First-principles data

[r2SCAN+rVV10] ZnRb2SiO4 in I-4: E_f = -2.35 eV/atom
[DFT (r2SCAN)] V5As2Se2 in C2/m: E_f = -0.70 eV/atom
[r2SCAN+rVV10] GaLu5Te4 in C2/m: calculated density = 9.07 g/cm3, energy above the lowest-energy combination of other phases = 5 meV/atom, cohesive energy of the solid = 4.85 eV/atom, density of states at the Fermi level = 0.31 per eV per atom
[r2SCAN+rVV10] (COS)3(CO2)14 in P1: E_f = -1.22 eV/atom
[r2SCAN+U+rVV10] ilmenite-type MnGeO3 in R-3: volume per atom = 10.4 Å3/atom [experiment: MnGeO3 (Pbca): volume 12.07 Å³/atom (diffraction)]
[DFT (r2SCAN)] Zn4In8Se15S in P1: volume per atom = 27.3 Å3/atom
[DFT (r2SCAN)] TaCa2SbO7 in Imma: rigidity modulus = 98 GPa, Young's modulus E = 242 GPa
[HSE06 (on a learned potential's structures, which DFT didn't relax again where its forces were small, with any size correction from that potential's own relaxations, and in HSE06's lattice)] AlGaFe2La4O12 in R32, ion: O, by: vacancy, directions: 1 (remark: here with no correction for the supercell's size): O vacancy migration barrier along the lowest-energy path (HSE06) = 0.49 eV